Calculated properties

## SnSb2Se3S (space group R3m)
r2SCAN+rVV10 results
enthalpy of formation: -0.3 eV per atom

## Cu<sub>9</sub>Ta<sub>10</sub>F<sub>60</sub> (space group P-1, triclinic)
r2SCAN+U results
enthalpy of formation: -3.0 eV per atom

## KCrSb (space group P4/nmm, tetragonal)
r2SCAN+rVV10 results
enthalpy of formation: -0.3 eV per atom

## Si<sub>3</sub>BN<sub>5</sub> (space group R-3, rhombohedral)
DFT (r2SCAN) results
enthalpy of formation: -1.3 eV per atom

## SrY<sub>2</sub>ZnO<sub>5</sub> (space group Pnma, orthorhombic)
DFT (r2SCAN) results
enthalpy of formation: -3.1 eV per atom

## MgInO<sub>2</sub> (space group Immm, orthorhombic)
DFT (r2SCAN) results
enthalpy of formation: -2.1 eV per atom

## Cr<sub>2</sub>Mn<sub>3</sub> (space group I4/mmm, tetragonal)
r2SCAN+rVV10 results
enthalpy of formation: 0.0 eV per atom

## AgSc<sub>2</sub>O<sub>2</sub>(PO<sub>4</sub>) (space group P-1, triclinic)
r2SCAN+rVV10 results
enthalpy of formation: -2.9 eV per atom

## SnSi5 (space group P21/m)
DFT (r2SCAN) results
enthalpy of formation: 0.0 eV per atom

## glaserite-type K<sub>1.5</sub>Na<sub>0.5</sub>SeO<sub>4</sub> (space group P-3m1, trigonal)
DFT (r2SCAN) results
enthalpy of formation: -1.5 eV per atom

## Sr<sub>3</sub>Co<sub>2</sub>O<sub>6</sub> (space group R-3c, rhombohedral)
r2SCAN+U results
enthalpy of formation: -2.3 eV per atom

## AuScGeO<sub>5</sub> (space group Cm, monoclinic)
DFT (r2SCAN) results
enthalpy of formation: -1.9 eV per atom

## Be2C (space group P63mc)
r2SCANh results
enthalpy of formation: -0.3 eV per atom
lab value: Be2C (Fm-3m): formation enthalpy -117 kJ/mol, or -0.4042 eV/atom (298 K, solution calorimetry in hydrochloric acid)

## MoMnCo<sub>2</sub> (space group F-43m, cubic)
DFT (r2SCAN) results
enthalpy of formation: 0.2 eV per atom

## ordered Rb<sub>0.5</sub>Li<sub>0.5</sub>FeO<sub>2</sub> (space group P6<sub>3</sub>22, hexagonal)
r2SCAN+U results
enthalpy of formation: -1.8 eV per atom

## YGe<sub>3</sub>N<sub>5</sub> (space group P2<sub>1</sub>2<sub>1</sub>2<sub>1</sub>, orthorhombic)
DFT (r2SCAN) results
enthalpy of formation: -0.5 eV per atom